At the DFT (PBE) level, ZnLi2SiGeO6 (P2) shows a hole effective mass m_h* harmonically averaged over directions of 3.008 m0 and an alloy formation enthalpy from the P2 parent compounds Li2ZnGe2O6 and Li2ZnSi2O6 of 6.202 meV per atom.

According to SCAN, a (110) slab of cassiterite (tin(IV) oxide) (16.8 Å film) (remark: doubtful: it includes the strain energy of another functional's geometry) has a surface energy σ of 1.40 J m-2.

According to DFT (PBE), a (100) slab of MnP-type nickel monosilicide (7.8 Å film) has an electron work function of 4.84 eV. As measured, NiSi (Pnma) has a work function of 4.82 eV.

According to PBE0@PBE, a (100) slab of AlNO4 (I-4) (4.6 Å film) has an IP of 9.41 eV.

According to MACE-MPA-0 (machine-learned potential), a (110) slab of zinc-blende aluminum monophosphide (3.8 Å film) has a surface energy σ of 0.75 J m-2.

At the DFT (PBEsol) level, FeMnP2 (Pmn2_1) shows an a-axis lattice constant of 2.948 Å, a b of 5.178 Å and a c-axis length of 5.774 Å.

According to PBE+D3(BJ), a sheet of Ga2TeSe (Cm) (2 layers) has a computed electronic band gap of 1.33 eV. In experiments on GaTe0.5Se0.5 (alloy, monoclinic, C2/m), the band gap is 1.8 eV (nanostructure, photoluminescence).

At the DFT (PBEsol) level, Al6SbAs5 (P31m) shows an average ε_∞ of 10.05.

According to DFT (PBEsol), a (11-20) slab of NiCoRu (P3m1) (6.4 Å film) has an average distance from each atom to its closest neighbor of 2.391 Å, a slab thickness d between the centres of the outermost atoms of 4.987 Å and a shortest nearest-neighbor distance of 2.353 Å.

According to DFT (PBE), ZrSn3AsTe7 (Cm) (close pair) (remark: doubtful: it includes the strain energy of another functional's geometry) has a defect–defect interaction energy (negative if attractive) of -1.768 eV.

At the r2SCAN+rVV10 level, Hf2Sn2S3Se5 (Pm) (remark: doubtful: it includes the strain energy of another functional's geometry) shows an enthalpy of formation of -1.03 eV per atom.

According to PET-OMAD-S (machine-learned potential), Sc2GaIn3N6 (Cm) has a B_0 of 142 GPa.